With r2SCAN+D3(BJ)-ATM, we obtain for ScAlO3 (No. 167) a frequency of the lowest Γ-point optical mode (negative values denote imaginary frequencies) of -200.7 cm-1, a direction-averaged optical dielectric constant of 4.225, a polarization-averaged long-wavelength refractive index of 2.055 and a birefringence Δn (n_e − n_o) of -0.092. Calculations on CoSb3 skutterudite (pressure: 1.5 GPa) with r2SCAN yield a frequency of the lowest Γ-point optical mode (negative values denote imaginary frequencies) of 82.70 cm-1, a direction-averaged lattice contribution to the thermal conductivity at room temperature of 13.56 W/m-K and a directionally averaged lattice thermal conductivity at room temperature without isotope scattering of 13.73 W/m-K. In the lab, CoSb3 (skutterudite, Im-3) at ambient pressure shows a thermal conductivity of 10 W/(m K) (298 K). With PBEsol, we obtain for ZrV5W2 (No. 139) a frequency of the lowest Γ-point optical mode (negative values denote imaginary frequencies) of 131.7 cm-1, a phonon-limited basal-plane resistivity at room temperature of 25.20 μΩ-cm, a phonon contribution to the c-axis resistivity at room temperature of 25.18 μΩ-cm, a λ_ep of 1.145 and a mean free path l_e of conduction electrons at room temperature of 2.119 nm. With PBEsol, we obtain for ZrRu4Al3 (No. 123) a frequency of the lowest Γ-point optical mode (negative values denote imaginary frequencies) of 130.4 cm-1, a phonon-limited basal-plane resistivity at room temperature of 14.82 μΩ-cm, a phonon contribution to the c-axis resistivity at room temperature of 14.40 μΩ-cm, a λ_ep of 0.325 and a mean free path l_e of conduction electrons at room temperature of 6.599 nm. With r2SCAN, we obtain for BaGaBO3F2 (No. 176) a frequency of the lowest Γ-point optical mode (negative values denote imaginary frequencies) of 75.85 cm-1, a direction-averaged lattice contribution to the thermal conductivity at room temperature of 2.350 W/m-K, a κ_L perpendicular to c at room temperature of 2.361 W/m-K, a lattice contribution to the c-axis thermal conductivity at room temperature of 2.328 W/m-K and a directionally averaged lattice thermal conductivity at room temperature without isotope scattering of 2.370 W/m-K. Calculations on B2 MnPd (No. 221) (-2.4% isotropic strain within the (001) plane) with PBEsol (remark: not the ground state) yield a frequency of the lowest Γ-point optical mode (negative values denote imaginary frequencies) of 199.3 cm-1. With PBEsol, we obtain for In2GaAl2N5 (No. 160) (ε_[1-100] = +2%, uniaxial) a frequency of the lowest Γ-point optical mode (negative values denote imaginary frequencies) of 60.02 cm-1. Calculations on TlTeS (No. 63) (pressure: 4.5 GPa) with MACE-MPA-0 (machine-learned potential) yield a frequency of the lowest Γ-point optical mode (negative values denote imaginary frequencies) of 31.55 cm-1. Calculations on Rb3AgO2 (No. 72) with PBEsol yield a frequency of the lowest Γ-point optical mode (negative values denote imaginary frequencies) of 12.94 cm-1, a direction-averaged optical dielectric constant of 3.772 and a polarization-averaged long-wavelength refractive index of 1.942. With PBEsol, we obtain for Cs2Al2P2S (No. 12) (-2% isotropic strain within the (001) plane) a frequency of the lowest Γ-point optical mode (negative values denote imaginary frequencies) of 43.34 cm-1. Calculations on CdAs2 (No. 98) (pressure: 4.5 GPa) with PBEsol yield a frequency of the lowest Γ-point optical mode (negative values denote imaginary frequencies) of 39.97 cm-1. Calculations on CuGaGe (No. 216) with PBEsol yield a frequency of the lowest Γ-point optical mode (negative values denote imaginary frequencies) of 147.3 cm-1, a λ_ep of 0.572 and a mean free path l_e of conduction electrons at room temperature of 9.407 nm. Calculations on Ag2CuSbS4 (I-42m) with PBEsol yield a frequency of the lowest Γ-point optical mode (negative values denote imaginary frequencies) of 46.20 cm-1, a direction-averaged lattice contribution to the thermal conductivity at room temperature of 1.313 W/m-K, a κ_L perpendicular to c at room temperature of 1.395 W/m-K, a lattice contribution to the c-axis thermal conductivity at room temperature of 1.150 W/m-K and a directionally averaged lattice thermal conductivity at room temperature without isotope scattering of 1.317 W/m-K. With PET-OMat-S (machine-learned potential), we obtain for AuSn2 (R-3m) (+0.75% shear strain between [11-20] and [0001]) (remark: doubtful: this method may have relaxed the cell to another structure than the given one) a frequency of the lowest Γ-point optical mode (negative values denote imaginary frequencies) of 90.13 cm-1. Calculations on Ti4ZrN4 (I4/m) (-4.5% biaxial strain in the (001) plane) with GFN1-xTB (tight binding) yield a frequency of the lowest Γ-point optical mode (negative values denote imaginary frequencies) of 206.8 cm-1. Calculations on ScAu5 (No. 189) with PET-OMat-S (machine-learned potential) yield a frequency of the lowest Γ-point optical mode (negative values denote imaginary frequencies) of 36.87 cm-1. With PET-OMat-S (machine-learned potential), we obtain for AlRhH6 (No. 166) a frequency of the lowest Γ-point optical mode (negative values denote imaginary frequencies) of -1091 cm-1. With r2SCAN, we obtain for Sc2HgIn (No. 225) a frequency of the lowest Γ-point optical mode (negative values denote imaginary frequencies) of 87.38 cm-1. Calculations on B19 MoPt (+3.6% shear, axes [010] and [001]) with MEAM (force field) yield a frequency of the lowest Γ-point optical mode (negative values denote imaginary frequencies) of 77.12 cm-1. With r2SCAN, we obtain for Sc4PAsBi2 (No. 10) (+3.6% shear, axes [010] and [001]) a frequency of the lowest Γ-point optical mode (negative values denote imaginary frequencies) of 70.35 cm-1. Calculations on Bi2ScAlO6 (R-3) with PET-OMat-S (machine-learned potential) yield a frequency of the lowest Γ-point optical mode (negative values denote imaginary frequencies) of 108.1 cm-1, a direction-averaged lattice contribution to the thermal conductivity at room temperature of 3.992 W/m-K, a κ_L perpendicular to c at room temperature of 3.853 W/m-K, a lattice contribution to the c-axis thermal conductivity at room temperature of 4.270 W/m-K and a directionally averaged lattice thermal conductivity at room temperature without isotope scattering of 3.992 W/m-K. With PBEsol, we obtain for MgMnP (P4/nmm) a frequency of the lowest Γ-point optical mode (negative values denote imaginary frequencies) of 191.4 cm-1. With HSE06, we obtain for CsCl-type CoGa (ε_[001] = +1%, uniaxial) a frequency of the lowest Γ-point optical mode (negative values denote imaginary frequencies) of 238.2 cm-1. With HSE06, we obtain for HfSiO4 (No. 141) a frequency of the lowest Γ-point optical mode (negative values denote imaginary frequencies) of 151.0 cm-1. With PBEsol, we obtain for Hf4C2SbTe (No. 187) a frequency of the lowest Γ-point optical mode (negative values denote imaginary frequencies) of 64.54 cm-1, a phonon-limited basal-plane resistivity at room temperature of 21.38 μΩ-cm, a phonon contribution to the c-axis resistivity at room temperature of 39.09 μΩ-cm, a λ_ep of 0.458 and a mean free path l_e of conduction electrons at room temperature of 8.300 nm. Calculations on CsRb2KH4 (No. 65) with revPBE0 yield a frequency of the lowest Γ-point optical mode (negative values denote imaginary frequencies) of 40.75 cm-1. With r2SCAN, we obtain for SnHg4Se2Te3 (No. 8) a frequency of the lowest Γ-point optical mode (negative values denote imaginary frequencies) of -37.95 cm-1. With PBEsol, we obtain for Zr3PtRh2Zn3 (No. 189) a frequency of the lowest Γ-point optical mode (negative values denote imaginary frequencies) of 92.39 cm-1, a phonon-limited basal-plane resistivity at room temperature of 110.5 μΩ-cm, a phonon contribution to the c-axis resistivity at room temperature of 46.69 μΩ-cm, a λ_ep of 0.791 and a mean free path l_e of conduction electrons at room temperature of 2.379 nm. With HSE12s, we obtain for SrZn2Bi2 (P-3m1) a frequency of the lowest Γ-point optical mode (negative values denote imaginary frequencies) of 33.70 cm-1. With r2SCAN, we obtain for La4O (No. 221) (-2.4% isotropic strain within the (110) plane) a frequency of the lowest Γ-point optical mode (negative values denote imaginary frequencies) of 64.97 cm-1. With PET-OMAD-S (machine-learned potential), we obtain for hexagonal Ni3N (+1.2% isotropic strain within the (10-10) plane) a frequency of the lowest Γ-point optical mode (negative values denote imaginary frequencies) of 150.1 cm-1. With rev-vdW-DF2, we obtain for hexagonal BN a frequency of the lowest Γ-point optical mode (negative values denote imaginary frequencies) of 47.43 cm-1, a direction-averaged lattice contribution to the thermal conductivity at room temperature of 226.4 W/m-K, a κ_L perpendicular to c at room temperature of 336.6 W/m-K and a directionally averaged lattice thermal conductivity at room temperature without isotope scattering of 279.1 W/m-K. As measured, it has a thermal conductivity of 60 W/(m K) (hexagonal, ceramic) and a thermal conductivity of 390 W/(m K) (polycrystal, in the basal plane, 295 K, steady state).